How well do first-principles methods describe Te-I?

Longitudinal speed of sound. Calculations give 3.164 km/s with PBE+D3, 2.321 km/s with DFT-r2SCAN, 2.589 km/s with DFT-PBE, 2.846 km/s with PET-OMat-S+D3(BJ) (machine-learned potential), 3.412 km/s with revPBE+D3(BJ), 3.019 km/s with AM05, 3.334 km/s with DFT (LDA), 3.286 km/s with PBE+D3(BJ), 3.206 km/s with DFT-PBEsol, 2.567 km/s with PET-OMat-S (machine-learned potential) and 2.227 km/s with PET-MAD-S 1.6 (machine-learned potential). Experiment gives 2610 m/s, or 2.61 km/s (hexagonal, 293 K).

Density. Calculations give 5.817 g/cm³ with DFT-r2SCAN, 6.616 g/cm³ with DFT-PBEsol, 6.053 g/cm³ with DFT-PBE, 6.609 g/cm³ with PBE+D3(BJ), 6.19 g/cm³ with r²SCAN+D3(BJ) and 6.736 g/cm³ with DFT (LDA). Experiment gives 6.24 g/cm³ (hexagonal (trigonal symmetry), 298 K).

Transverse speed of sound. Calculations give 1.596 km/s with DFT-PBE, 1.443 km/s with PET-OMat-S+D3(BJ) (machine-learned potential), 2.045 km/s with revPBE+D3(BJ), 1.893 km/s with PBE+D3, 1.19 km/s with PET-MAD-S 1.6 (machine-learned potential), 1.95 km/s with DFT (LDA), 1.393 km/s with PET-OMat-S (machine-learned potential), 1.936 km/s with PBE+D3(BJ), 1.798 km/s with AM05, 1.397 km/s with DFT-r2SCAN and 1.886 km/s with DFT-PBEsol. In the lab it is 1.41 km/s (polycrystal, 98% dense, ultrasonic pulse-echo).

Debye temperature. Calculations give 202.6 K with DFT (LDA), 160.7 K with DFT-PBE, 119.2 K with PET-MAD-S 1.6 (machine-learned potential), 193.6 K with PBE+D3, 196 K with DFT-PBEsol, 184.1 K with AM05, 199.8 K with PBE+D3(BJ), 213 K with revPBE+D3(BJ), 150.5 K with PET-OMat-S+D3(BJ) (machine-learned potential), 141.2 K with PET-OMat-S (machine-learned potential) and 139.1 K with DFT-r2SCAN. Measurements give 153 K (trigonal), 152 K (calorimetric, limit T to 0 K) and 153.15 K.

C44. Calculations give 58.21 GPa with revPBE+D3(BJ), 23.36 GPa with PET-OMat-S (machine-learned potential), 31.03 GPa with DFT-PBE, 22.85 GPa with PET-MAD-S 1.6 (machine-learned potential), 40.73 GPa with AM05, 48.65 GPa with PBE+D3(BJ), 24.15 GPa with DFT-r2SCAN, 45.77 GPa with DFT-PBEsol, 43.31 GPa with PBE+D3, 37.35 GPa with PET-OMat-S+D3(BJ) (machine-learned potential) and 49.12 GPa with DFT (LDA). Experiment gives 30.94 GPa (trigonal, single crystal, 298 K), 32.7 GPa (trigonal, single crystal, 298 K), 31.8 GPa (single crystal) and 31.2 GPa (trigonal, single crystal).

C12. Calculations give 12.67 GPa with PBE+D3(BJ), 12.45 GPa with revPBE+D3(BJ), 9.06 GPa with PET-MAD-S 1.6 (machine-learned potential), 11.46 GPa with AM05, 15.14 GPa with DFT (LDA), 11.65 GPa with PBE+D3, 13.11 GPa with DFT-PBEsol, 5.4 GPa with DFT-r2SCAN, 6.94 GPa with DFT-PBE, 20.41 GPa with PET-OMat-S+D3(BJ) (machine-learned potential) and 14.81 GPa with PET-OMat-S (machine-learned potential). Measurements give 9.1 GPa (single crystal), 9 GPa (single crystal, 293 K, ultrasonic), 8.45 GPa (single crystal) and 8.6 GPa (trigonal, single crystal, constant electric field).

Lattice constant c. Calculations give 5.905 Å with DFT-r2SCAN, 5.972 Å with PBE+D3(BJ), 5.939 Å with r²SCAN+D3(BJ), 6.006 Å with rev-vdW-DF2, 5.953 Å with DFT-PBEsol, 5.954 Å with DFT-PBE and 5.935 Å with DFT (LDA). In the lab it is 5.88 Å (A8), 5.927 Å (trigonal (A8)) and 5.9 Å (hexagonal).

Electron mass. Calculations give 0.061 m_e with r²SCAN+D3(BJ) and 0.095 m_e with DFT-r2SCAN. Measurements give 0.08 m_e (density-of-states).

Poisson's ratio. Calculations give 0.22 with revPBE+D3(BJ), 0.242 with DFT (LDA), 0.213 with DFT-PBE, 0.23 with PBE+D3(BJ), 0.221 with PBE+D3, 0.216 with DFT-r2SCAN, 0.291 with PET-OMat-S (machine-learned potential), 0.327 with PET-OMat-S+D3(BJ) (machine-learned potential), 0.225 with AM05, 0.234 with DFT-PBEsol and 0.3 with PET-MAD-S 1.6 (machine-learned potential). Measurements give 0.33 (hexagonal).

C13. Calculations give 20.52 GPa with PET-OMat-S (machine-learned potential), 35.77 GPa with DFT (LDA), 36.82 GPa with PET-OMat-S+D3(BJ) (machine-learned potential), 19.92 GPa with DFT-PBE, 35.56 GPa with revPBE+D3(BJ), 17.69 GPa with PET-MAD-S 1.6 (machine-learned potential), 33.59 GPa with PBE+D3(BJ), 27.58 GPa with PBE+D3, 33.77 GPa with DFT-PBEsol, 25.32 GPa with AM05 and 16.8 GPa with DFT-r2SCAN. In the lab it is 24.5 GPa (single crystal), 25 GPa (single crystal, 295 K, sound velocity) and 24.9 GPa (trigonal, single crystal, constant electric field).